Calculated properties

SrPbTi2O6 in P4/mmm by DFT-LDA => computed lowest direct bandgap 1.967 eV
BAs in P63mc, on the lattice of BP by PBE0@PBE => computed lowest direct bandgap 4.202 eV; vs expt.: unstrained BAs (zinc blende, F-43m): smallest direct gap = 4.12 eV (300 K, spectroscopic ellipsometry)
InGa2B3N6 in P3m1 by HSE06@PBE => computed lowest direct bandgap 1.685 eV
GeSi2N4 in P2_1/m, (001) in-plane biaxial strain of +0.8% by HSE06@PBE => computed lowest direct bandgap 5.088 eV
lonsdaleite Si, -2.25% biaxial strain in (0001), no Poisson relaxation by GW (G₀W₀@LDA) => computed lowest direct bandgap 1.959 eV; vs expt.: unstrained Si (phase not stated): smallest direct gap = 3.4 eV (4 K)
ordered Ge0.25Si0.75O2 in P3 by DFT-LDA => computed lowest direct bandgap 4.884 eV
ordered InGa0.5Al0.5O3 in P-6m2, uniaxial strain ∥ [0001]: +1.6%, transverse dimensions constant by HSE06@PBE => computed lowest direct bandgap 3.306 eV
AlBN2 in P-6m2 by GW (G₀W₀@PBEsol) => computed lowest direct bandgap 3.988 eV
Ti2LuNaO6 in Amm2, external pressure of 5 GPa by HSE => computed lowest direct bandgap 4.467 eV
AlSc2Y3N6 in P3m1 by GGA-PBEsol (remark: doubtful: the gap is so narrow that the bands may be crossed or inverted) => computed lowest direct bandgap 0.715 eV
TiSiO4 in P2, uniaxial strain ε = +2.25% along [010] by AM05 => computed lowest direct bandgap 3.954 eV
TaScO4 in P-4m2, lattice parameters set to YTaO4 values by GGA-PBEsol => computed lowest direct bandgap 2.759 eV
SiO2 in P3_121, (0001) in-plane biaxial strain of +1.2% by HSE06+D4 => computed lowest direct bandgap 8.070 eV; vs expt.: unstrained SiO2 (P42/mnm): optical gap = 8.75 eV (single crystal, 290 K, optical absorption threshold)
TaInBa2O6 in P4/mmm by GGA-PBEsol => computed lowest direct bandgap 1.984 eV
ordered Mg0.25Hg0.5Zn0.25Se in Pmm2 by GGA-PBEsol (remark: doubtful: the gap is so narrow that the bands may be crossed or inverted) => computed lowest direct bandgap 0.097 eV
Hf2TiO6 in P-3m1 by DFT-LDA => computed lowest direct bandgap 1.961 eV